compound  symmetry  expt.  functional  average volume per atom [Å³ per atom]
Sc4NiC2Bi  P-6m2  -  DFT-r2SCAN  17.0
La2MgIn  Fm-3m  -  DFT-r2SCAN  31.1
Ag5Cu3HP4O16  C2/c  volume 11.91 Å³/atom (293 K, diffraction)  r2SCAN+U  11.9
LiBr·H2O  Pmma  LiH2BrO (Cmcm): volume 12.80 Å³/atom (diffraction)  r2SCAN+rVV10  12.5
U4CoGa12  Im-3m  -  DFT-r2SCAN  18.4
LaZn2GeN  Cmcm  -  DFT-r2SCAN  16.8
Ta2WO6  P42/mnm  -  r2SCAN+U  11.9
LaZrNbN3  P2_1/m  -  DFT-r2SCAN  13.4
VMo2Al  Ama2  -  DFT-r2SCAN  14.6
Sc5Bi4Te  I4/m  -  r2SCAN+rVV10  26.4
Zr3Ni4Ge2Si2  Immm  -  DFT-r2SCAN  14.5
Pd5AlSb  P4/mmm  -  DFT-r2SCAN  16.1
MgMn4S8  R-3m  -  DFT-r2SCAN  19.3
Rb3YPu2O9  P3m1  -  DFT-r2SCAN  15.9
La4P2TeSe  P2/m  -  r2SCAN+rVV10  29.2
C5H9N3  P2_1/c  volume 7.97 Å³/atom (213 K, diffraction)  r2SCAN+rVV10  7.3
PdTeI2  P-1  -  r2SCAN+rVV10  31.3
Li2Co(CO3)2  P2_1/c  -  r2SCAN+U  12.7
BiPdO3  P2_1/m  -  DFT-r2SCAN  12.9
Ca2MnTaO6  P21/c  -  r2SCAN+U  11.7
Rb2TlInO4  P2/m  -  DFT-r2SCAN  16.1
V4Rh3Ir  Pmc2_1  -  DFT-r2SCAN  13.5
α-LiUO2(AsO4)  -  -  DFT-r2SCAN  14.0
La2RhSi  P21/m  -  DFT-r2SCAN  25.2